{"formula": "AlMg3", "sg": "I4/mmm", "xc": "EAM (force field)", "cell volume per atom [Å3/atom]": 21.0}
{"formula": "LuScH2Br4", "sg": "P-62m", "xc": "SevenNet-l3i5+D3(BJ) (machine-learned potential)", "cell volume per atom [Å3/atom]": 19.8}
{"formula": "rhombohedral NiLaO3", "case": "ε_[1-100] = -1.2%, uniaxial", "xc": "r2SCAN", "remark": "doubtful: the cells may differ in a second way, such as a distortion that only some of them made, so their differences needn't come from the stated change", "cell volume per atom [Å3/atom]": 11.1, "experiment": "unstrained NiLaO3 (R-3c): volume = 11.25 Å³/atom (diffraction)"}
{"formula": "MnAl12", "sg": "Im-3", "case": "-1.5% uniaxial strain along [111]", "xc": "PBEsol", "cell volume per atom [Å3/atom]": 15.6}
{"formula": "AlPtMnNb", "sg": "F-43m", "xc": "PBEsol", "cell volume per atom [Å3/atom]": 14.3}
{"formula": "Mn2BaNP", "sg": "Cmcm", "case": "under 7.5 GPa pressure", "xc": "PBEsol", "remark": "not the ground state", "cell volume per atom [Å3/atom]": 13.8}
{"formula": "cubic cadmium selenide", "sg": "F-43m", "case": "ε_[111] = +2.25%, uniaxial", "xc": "OFR2", "cell volume per atom [Å3/atom]": 28.5, "experiment": "unstrained CdSe (P63mc): volume = 28.05 Å³/atom (diffraction)"}
{"formula": "NbPt2Ge2", "sg": "I4/mmm", "xc": "vdW-DF2", "cell volume per atom [Å3/atom]": 18.8}
{"formula": "C40 TiSi2", "sg": "P6222", "case": "+1.5% uniaxial strain along [1-100]", "xc": "HSE06", "cell volume per atom [Å3/atom]": 14.0, "experiment": "unstrained TiSi2 (Fddd): volume = 14.14 Å³/atom (diffraction)"}
{"formula": "W3ReS4Se4", "sg": "Imm2", "xc": "GFN1-xTB (tight binding)", "remark": "doubtful: it relaxed to a cell whose proportions differ from the given one's by over 8%", "cell volume per atom [Å3/atom]": 17.9}
{"formula": "AlCuNiMo", "sg": "P4mm", "case": "under biaxial strain of -2% in the (100) plane", "xc": "PBEsol", "cell volume per atom [Å3/atom]": 12.4}
{"formula": "Hf3C2Sb", "sg": "P63/mmc", "case": "+0.75% biaxial strain in the (0001) plane", "xc": "PBEsol", "cell volume per atom [Å3/atom]": 15.4}
{"formula": "gallium(II) sulfide", "sg": "R-3m", "xc": "HSE06+D3", "cell volume per atom [Å3/atom]": 22.1, "experiment": "GaS (P63/mmc): volume = 21.57 Å³/atom (diffraction)"}
{"formula": "Ni2RuWGe2", "sg": "P4mm", "xc": "r2SCAN", "cell volume per atom [Å3/atom]": 13.3}
{"formula": "MgIn2Se4", "sg": "P-42m", "xc": "rev-vdW-DF2", "cell volume per atom [Å3/atom]": 28.5}
{"formula": "potassium aluminum tetrafluoride", "sg": "P4/mbm", "xc": "LDA", "cell volume per atom [Å3/atom]": 12.3, "experiment": "volume = 13.05 Å³/atom (diffraction)"}